| Crystal | Space group | Case | Functional | Volume [Å³/atom] | observed |
|---|---|---|---|---|---|
| dimorphite (As4S3) | Pnma | -0.5% biaxial strain in the (001) plane | HSE06+D3 | 28.8 | unstrained As4S3 (Pnma): volume 26.08 Å³/atom (diffraction) |
| Sr$_{2}$NiCu | P6$_{3}$/mmc, hexagonal | - | WC | 28.0 | - |
| Bi2SbS | R-3m | - | DFT (r2SCAN) | 28.6 | - |
| Au$_{5}$Zn$_{3}$ | P4/mmm, tetragonal | under 20 GPa pressure | HISS | 14.5 | - |
| CsCu$_{2}$Br$_{3}$ | Cmcm, orthorhombic | - | DFT-PBEsol | 28.9 | volume 29.52 Å³/atom (diffraction) |
| scheelite SrWO4 | I41/a | -3.6% biaxial strain in the (110) plane | hybrid DFT (HSE06) | 14.3 | - |
| Cu$_{2}$HgSiSeTe$_{3}$ | Cm, monoclinic | under biaxial strain of +3% in the (100) plane | DFT-PBEsol | 27.0 | - |
| MgCdHg4S6 | Cm | - | DFT-PBEsol | 24.9 | - |
| Bi$_{4}$As$_{2}$Se$_{3}$ | P$\bar{3}$m1, trigonal | - | HSE06+D3 | 27.9 | - |
| CoNiCuAl | P4mm, tetragonal | - | DFT-PBEsol | 11.5 | - |
| purple gold (AuAl$_{2}$) | - | - | DFT-PBEsol | 18.0 | volume 18.00 Å³/atom (diffraction) |
| AuSi4Sb2 | C2/m | - | DFT (LDA) | 20.7 | - |
| NiCo$_{3}$Ge$_{3}$Si | R3, rhombohedral | under biaxial strain of -2.4% in the (10$\bar{1}$0) plane | PET-MAD-S 1.6 (machine-learned potential) | 11.4 | - |
| HfZr$_{3}$Pb$_{2}$As$_{2}$ | P3m1, trigonal | - | DFT-PBEsol | 22.1 | - |
| HfVSi | P4/nmm, tetragonal | - | SevenNet-0 (machine-learned potential) | 16.0 | - |
| V$_{4}$MnIr$_{5}$ | P4/mmm, tetragonal | - | MACE-MPA-0 (machine-learned potential) | 13.9 | - |